Simulation summary

With HSE, we obtain for Li3YSb2 in P-3m1 a computed bandgap energy of 0.15 eV. Calculations on Zn3S2F2 in I-4m2 with r2SCAN+rVV10 yield a density of 4.25 g/cm^3, an energy above the lowest-energy combination of other phases of 38 meV per atom and an E_coh of 3.49 eV/atom. Calculations on AlAsO3 in R-3 with HSE06+D3 yield a heat of formation of -2.21 eV/atom. With r²SCAN, we obtain for a (10-13)-oriented BaAgAs surface in P6_3/mmc an E_surf of 0.71 J/m². Calculations on WMnB in Pnma with r²SCAN yield a computed bandgap energy of 0.00 eV. Calculations on Si: the Si(001) surface with 1 C, 2 Cl and 1 Si added, structure 527c52 with r²SCAN yield an energy referenced to the starting point of -0.72 eV. With GGA-PBEsol, we obtain for the Si(111) surface functionalized with an equimolar mixed monolayer of Br, CN and OH (remark: counted from the hydrogen-terminated face) an additional surface stress of -0.0772 N/m. Calculations on Th3RhIr2Sn3 in P-62m with r²SCAN yield an average volume per atom of 22.7 Å^3/atom. With r2SCAN+rVV10, we obtain for a (10-11)-oriented La2Rh3Bi surface in R-3m an electron work function of 2.50 eV. Calculations on Ba3O(OH)4 in R-3m with vdW-DF-cx yield a density of 4.35 g/cm^3 and an energy above the lowest-energy combination of other phases of 58 meV per atom. With r2SCAN+rVV10, we obtain for Ba2Cu2ThTe5 in C2/m an average volume per atom of 31.6 Å^3/atom. Experiment gives Sr2PdO3 (Immm) a volume of 15.05 Å³/atom (diffraction). With r²SCAN, we obtain for Sr2PdO3 in Immm an average volume per atom of 15.1 Å^3/atom. With r2SCAN+rVV10, we obtain for SbTe3 in R-3m a heat of formation of 0.03 eV/atom. Calculations on Tl2Sr3Pb2F12 in Cm with r²SCAN yield an average volume per atom of 18.5 Å^3/atom. With GGA-PBE, we obtain for a (0001)-oriented hcp Re surface in P6_3/mmc an E_surf of 2.64 J/m². Calculations on a (111)-oriented Cs2Zn5O6 surface in P-4m2 with r2SCAN+rVV10 yield an E_surf of 0.66 J/m². With r²SCAN, we obtain for ScIr4In4 in I-4m2 a density of 12.94 g/cm^3, an energy above the lowest-energy combination of other phases of 14 meV per atom, an E_coh of 5.14 eV/atom and a DOS(EF) of 0.24 per eV per atom. With r2SCAN+rVV10, we obtain for CsTi3Bi5 in P6/mmm a computed bandgap energy of 0.00 eV. With VASP (PBEsol with hybrid band edges), we obtain for Ge, doped with 10^19.7 cm⁻³ Ga, grown at 700 °C a log10 of the free hole concentration p in cm⁻³ of 19.70 and an acceptor ionization energy of 0.00817 eV. Calculations on Ba2ThC6 in C2/m with r2SCAN+rVV10 yield a net spin moment of 0.00 μB/atom. With our DFT code (PBEsol), we obtain for SiO2: α-quartz with 2 N and 1 O added, structure 50bbee an energy referenced to the starting point of -9.44 eV. With r²SCAN, we obtain for LiEr2NS2 in P-3m1 a heat of formation of -2.02 eV/atom. Calculations on KNbS2 in P6_3/mmc with HSE yield a computed lowest direct bandgap of 1.54 eV. With HSE, we obtain for CaGa2O4 in Fd-3m a computed lowest direct bandgap of 4.59 eV. With r²SCAN, we obtain for LaCu2B2C in I4/mmm an average volume per atom of 12.6 Å^3/atom. Calculations on Ti2Ag2N in P-3m1 with PBEsol, with faces that a learned potential relaxed and DFT didn't yield a nanoparticle formation energy ΔEf at a size of 5 nm, using slab models relaxed only with a machine-learned interatomic potential of -0.642 eV/atom. Calculations on Pd9P in P-62m with r²SCAN yield a heat of formation of -0.18 eV/atom. Calculations on CsB4CN3 in Cmcm with r²SCAN yield a density of 2.79 g/cm^3, an energy above the lowest-energy combination of other phases of -80 meV per atom and an E_coh of 6.29 eV/atom. Experiment gives BiB3O6 (C2) a volume of 11.13 Å³/atom (diffraction). Calculations on α-BiB3O6 with r²SCAN yield an average volume per atom of 11.4 Å^3/atom. Calculations on AuIn in Cmcm with r2SCAN+rVV10 yield a net spin moment of 0.00 μB/atom. Calculations on the (10-17) surface of Ag2HfBr6 in R-3 with r2SCAN+D4 yield an E_surf of 0.13 J/m². Calculations on MoSe2, doped with 10^19.6 cm⁻³ Nb, grown at 600 °C with anion share 0 with our DFT code (r2SCAN) yield a log10 of the free hole concentration p in cm⁻³ of 19.25, an acceptor ionization energy of 0.0840 eV, a log10 dopant solubility [cm^-3] of 20.05 and a dopant supersaturation of -0.203 eV.